Computed values

lithium manganese fluoride (LiMn2F6) (Pc, monoclinic); r2SCAN+U; largest atomic magnetic moment: 4.09 μ_B; Js: 1.01 T; magnetic energy difference ΔE = E_other − EFM (lowest-energy other order): 4 meV per magnetic atom
iron hydride (Fe8H3) (Pbam, orthorhombic); PBEsol; largest atomic magnetic moment: 0.93 μ_B; Js: 0.00 T; abs(P(EF)): 0.0 %
bismuth tungsten oxide (BiW3O9) (P6/mmm, hexagonal); r²SCAN; largest atomic magnetic moment: 0.14 μ_B; Js: 0.06 T; abs(P(EF)): 70 %; magnetic energy difference ΔE = E_other − EFM (lowest-energy other order): 11 meV per magnetic atom
CoFeReO6 (P42nm); r2SCAN+U; largest atomic magnetic moment: 3.94 μ_B; Js: 0.00 T; magnetic energy difference ΔE = E_other − EFM (lowest-energy other order): -35 meV per magnetic atom
copper metaphosphate (I-42d, tetragonal); r²SCAN (remark: the magnetic order is undecided); largest atomic magnetic moment: 0.74 μ_B; Js: 0.10 T; magnetic energy difference ΔE = E_other − EFM (lowest-energy other order): 0.0 meV per magnetic atom
MnUO4(CO3) (P2, monoclinic); r2SCAN+rVV10 (remark: the magnetic order is undecided); largest atomic magnetic moment: 2.54 μ_B; Js: 0.09 T; magnetic energy difference ΔE = E_other − EFM (lowest-energy other order): -1 meV per magnetic atom
europium silver arsenide (EuAgAs) (P63/mmc, hexagonal); PBE; largest atomic magnetic moment: 6.83 μ_B; Js: 1.14 T; abs(P(EF)): 98 %; magnetic energy difference ΔE = E_other − EFM (lowest-energy other order): 11 meV per magnetic atom; vs observed: saturation moment per atom 2.217 μB (single crystal, in a saturating field, in the basal plane, 2 K, dc magnetization at 9 T)
Mg-Zr-Hg compound MgZr2Hg3 (P4/mmm, tetragonal); r²SCAN; largest atomic magnetic moment: 0.19 μ_B; Js: 0.00 T; abs(P(EF)): 0.0 %; magnetic energy difference ΔE = E_other − EFM (lowest-energy other order): -1 meV per magnetic atom